Task: estimate the r²SCAN result for monoclinic Ga4P2AsSb (No. 8).
Answer: lowest ω_opt(Γ) (< 0 if imaginary) 58.27 cm^-1

Task: estimate the GGA-PBE result for monoclinic Mg5Cd5S2Se8 (No. 8).
Answer: theoretical direct band gap 1.235 eV

Q: What does GGA-PBEsol give for orthorhombic Ti2ZrN3 (No. 71) (+1% biaxial strain in the (010) plane)?
A: The mean density of states in a window of roughly ±0.2 eV centred on EF is 0.429 states/eV per atom.

Q: What does GGA-PBEsol give for tetragonal ordered Mg0.5Zn0.5Te (No. 115)?
A: The volume per atom is 30.5 Å^3/atom.

Task: estimate the revTPSS result for C54 titanium digermanide (No. 70) (-1.5% biaxial strain in the (001) plane).
Answer: mean density of states in a window of roughly ±0.2 eV centred on EF 0.366 states/eV per atom

Q: What does PET-OMat-S (machine-learned potential) give for tetragonal NbAs (niobium monoarsenide) (No. 109)?
A: The B0 is 161 GPa.
When it is measured, the bulk modulus is 179.6 GPa (tetragonal, powder, 300 K, high-pressure XRD).

Q: What does HSE06@PBE give for orthorhombic CsPbBr3 (Pnma)?
A: The theoretical Eg is 3.62 eV.

Q: What does LDA give for tetragonal TiCuKN2 (No. 115) (+1% biaxial strain in the (001) plane)?
A: The harmonic mean of the directional hole effective masses is 1.324 m_e.

Q: What does rVV10 give for monoclinic Sn4Ag3Pt (No. 10)?
A: The theoretical Eg is 0.00 eV.

Q: What does GGA-PBE give for orthorhombic Cs3Cl2Br (No. 71)?
A: The ε(0) is 6.5.

Q: What does GGA-PBE give for tetragonal ordered In0.25Ga0.75Sb (No. 115) (Pmm2 order) (remark: doubtful: it includes the strain energy of another functional's geometry)?
A: The energy relative to the ordered P-4m2 structure is -0.114 meV per atom.

Task: estimate the GGA-PBEsol result for CSi2 (Imm2) (remark: doubtful: it includes the strain energy of another functional's geometry).
Answer: E_f 0.07 eV per atom

Task: estimate the GGA-PBE result for cotunnite-type calcium dihydride.
Answer: d_max from Ca to its first coordination shell 2.617 Å

Task: estimate the GGA-PBE result for TiVSi4 (F222) (at 6 GPa).
Answer: mean density of states in a window of roughly ±0.2 eV centred on EF 0.325 states/eV per atom

Q: What does MACE-MPA-0 (machine-learned potential) give for trigonal MoHfCN (No. 156)?
A: The elastic modulus C44 is 85.57 GPa, the Poisson's ratio (Voigt–Reuss–Hill average) is 0.304, the longitudinal sound velocity vl (polycrystalline) is 6.052 km s⁻¹, the transverse wave speed cT in a polycrystalline solid is 3.211 km s⁻¹ and the Debye characteristic temperature from elastic data is 473.8 K.

Task: estimate the GGA-PBE result for tetragonal Cu3Br2I (No. 139).
Answer: theoretical Eg 0.00 eV